First-principles data

LAK predicts that In2AlP2As (Cm) (under 2 GPa) has a computed smallest direct gap of 1.948 eV.
hybrid DFT (HSE06) gives Cs2ZnGeCl6 (Fm-3m) a computed smallest direct gap of 3.582 eV.
B3LYP gives Ba4PoTe3 (Pm-3m) a computed smallest direct gap of 2.655 eV.
DFT (r2SCAN) predicts that Li2AgBiCl6 (R3) has a computed smallest direct gap of 3.648 eV.
RS-DDH gives RbNaTl2BrCl3 (Pm) a computed smallest direct gap of 5.427 eV.
hybrid DFT (HSE06) predicts that CsMg3ZnPAs2 (Pmm2) has a computed smallest direct gap of 1.790 eV.
hybrid DFT (HSE06) predicts that Pb3HgS2Te2 (P3m1) (on the lattice of Cd3HgS2Te2) has a computed smallest direct gap of 0.821 eV.
evGW0@r2SCAN gives CsPbBr3 (R-3c) (biaxially strained by +3% in the (0001) plane) a computed smallest direct gap of 3.337 eV.
HISS gives MgZn3S2Te2 (C2) (+1.6% uniaxial strain parallel to [100]) a computed smallest direct gap of 3.110 eV, an energy relative to the unstrained cell of 1.170 meV/atom and a uniaxial stress, positive in tension of 0.966 GPa.
DD-RSH-CAM predicts that ZrTeHBr (R3m) has a computed smallest direct gap of 2.543 eV.
hybrid DFT (HSE06) gives HfGe3Si2N8 (R3m) a computed smallest direct gap of 3.034 eV.
hybrid DFT (HSE06) gives Al3BP3As (Pmm2) a computed smallest direct gap of 1.500 eV.
PBEsol0 predicts that Pb2Sn2SeTe3 (R3m) (biaxially strained by -1% in the (0001) plane) has a computed smallest direct gap of 1.007 eV, an energy relative to the unstrained cell of 1.505 meV/atom and a mean in-plane stress, positive in tension of -0.747 GPa.
hybrid DFT (HSE06) gives MgTiF6 (R-3) a computed smallest direct gap of 6.936 eV.
HSE12s gives GaAl3N3P (Amm2) (under 6 GPa) a computed smallest direct gap of 0.293 eV.
hybrid DFT (HSE06) gives NaHSe (P21/m) a computed smallest direct gap of 3.506 eV.
WC predicts that LiAlS2 (P63/mmc) has a computed smallest direct gap of 2.336 eV.
hybrid DFT (HSE06) gives InAl2N3 (P3m1) (+2% uniaxial strain parallel to [0001]) a computed smallest direct gap of 2.115 eV.
hybrid DFT (HSE06) gives In3AlPAs3 (P3m1) a computed smallest direct gap of 0.919 eV.
GW (G0W0 from HSE06) gives MgY2GeO6 (R-3) a computed smallest direct gap of 7.611 eV.
WC gives Ag2Ga2STe3 (C2) a computed smallest direct gap of 0.495 eV.
evGW0@r2SCAN gives wurtzite ZnTe (+3.38% shear, axes [0001] and [1-100]) a computed smallest direct gap of 2.550 eV. Experiment gives ZnTe (P63mc) a band gap of 2.3 eV (nanostructure, micro-photoluminescence of single nanowires at room temperature).
DFT (r2SCAN) gives Mg2Cd3S3Te2 (R3m) (+0.8% uniaxial strain along [11-20]) a computed smallest direct gap of 0.613 eV.
WC predicts that YIn2GaO6 (P-6m2) has a computed smallest direct gap of 1.645 eV.
HSE06+D3(BJ) gives SnGeSSe3 (P3m1) a computed smallest direct gap of 1.174 eV.
hybrid DFT (HSE06) gives CsZnTlF4 (I4mm) a computed smallest direct gap of 5.738 eV, a hole mass (harmonic mean over directions) of 1.533 m_e, a shear modulus (Hill average) of 9.57 GPa, a Young's modulus (Hill average) of 25.69 GPa, an elastic constant C11 of 56.18 GPa and an elastic constant C12 of 22.87 GPa.
HSEsol predicts that CsBC (P63/mmc) has a computed smallest direct gap of 0.694 eV.
DFT (LDA) predicts that Al3P2As (I-4m2) (-0.5% biaxial strain in the (110) plane) has a computed smallest direct gap of 1.699 eV.
GFN1-xTB (tight binding) gives 3R-MoS2 (+2% uniaxial strain parallel to [0001]) (remark: doubtful: it relaxed to a cell whose proportions differ from the given one's by over 8%) a computed smallest direct gap of 1.396 eV.
HISS gives AuGaSeTe (Cc) a computed smallest direct gap of 0.891 eV and a hole mass (harmonic mean over directions) of 0.208 m_e.
DFT (PBEsol) gives CdZnSe2 (R3m) (under biaxial strain of +2% in the (0001) plane, other dimensions fixed) a computed smallest direct gap of 0.561 eV. Measurements on unstrained CdZnSe2 (alloy, F-43m) find a band gap of 2.1 eV (experimental value quoted from Adachi's 2009 compilation).
DFT (r2SCAN) gives SrV2PdO8 (P-3) a computed smallest direct gap of 2.268 eV.